Computed values

SevenNet-l3i5 (machine-learned potential) predicts that rock salt yttrium monoselenide has a volume of 24.2 A^3/atom. When it is measured, the volume is 23.19 Å³/atom (diffraction).
PET-OMat-S (machine-learned potential) predicts that MoNbN2 (P-3m1) has a volume of 10.6 A^3/atom.
PET-OMAD-S (machine-learned potential) predicts that HfWO5 (I4mm) has a volume of 19.2 A^3/atom.
DFT (PBEsol) predicts that ordered HgSe0.5Te0.5 (P-4m2) has a volume of 31.7 A^3/atom.
DFT (PBEsol) gives W4Ta (C2/m) ((001) plane strained biaxially by -1.2%) a volume of 15.8 A^3/atom.
DFT (LDA) predicts that CuGaRbAs2 (P-4m2) (at p = 4 GPa) has a volume of 23.2 A^3/atom.
DFT (LDA) predicts that HfSeTe (P-6m2) has a volume of 25.6 A^3/atom.
rigid-ion Morse (force field) predicts that SnTiCa2O6 (Pmm2) (remark: doubtful) has a volume of 12.2 A^3/atom.
SevenNet-l3i5 (machine-learned potential) gives CuGaS2 (copper thiogallate) (P63/mmc) a volume of 19.9 A^3/atom. In the lab, CuGaS2 (I-42d) shows a volume of 18.75 Å³/atom (diffraction).
DFT (r2SCAN) gives ordered W0.5Mo0.5N (Pmm2) (uniaxial strain ε = +1.5% along [100]) a volume of 10.3 A^3/atom.
SevenNet-l3i5 (machine-learned potential) gives GaInZn2O5 (P63/mmc) a volume of 12.3 A^3/atom.
DFT (PBE) gives GaCuAsCl (Cc) (uniaxial strain ε = -1.5% along [010]) a volume of 24.2 A^3/atom.
DFT (PBE) predicts that PbTlBr3 (Pm-3m) has a volume of 42.1 A^3/atom.
PBE+D3(BJ) gives MoWSe2Te2 (P-6m2) ((0001) plane strained biaxially by -0.75%) a volume of 21.6 A^3/atom.
PET-OMAD-S (machine-learned potential) predicts that MoW2O9 (P4/mmm) (at p = 10 GPa) has a volume of 13.2 A^3/atom.
MACE-MPA-0 (machine-learned potential) gives MgZn4O5 (R3m) (+2% biaxial strain in the (10-10) plane) a volume of 12.6 A^3/atom.
PET-OMAD-S (machine-learned potential) predicts that NbTaSe3 (P21/m) (uniaxial strain ε = +3% along [010]) has a volume of 19.8 A^3/atom.
DFT (r2SCAN) gives InAgI2 (I4/mcm) ((110) plane strained biaxially by +2%) a volume of 34.7 A^3/atom.
r2SCAN+D3(BJ) gives ordered In0.5Ga0.5Sb (P3m1) a volume of 31.3 A^3/atom.
MACE-MPA-0 (machine-learned potential) gives CuInO (Cmme) a volume of 17.7 A^3/atom.
EAM (force field) gives Fe3CoNi8 (Pmmm) (-1.5% biaxial strain in the (100) plane) a volume of 11.0 A^3/atom.
DFT (PBEsol) gives NbTi4N5 (R-3m) a volume of 9.5 A^3/atom.
DFT (r2SCAN) predicts that Hg2CdMgTe4 (Pmm2) (uniaxial strain ε = +1.5% along [001]) has a volume of 35.1 A^3/atom.
r2SCAN+D3(BJ) predicts that AlBN2 (P-6m2) has a volume of 12.3 A^3/atom.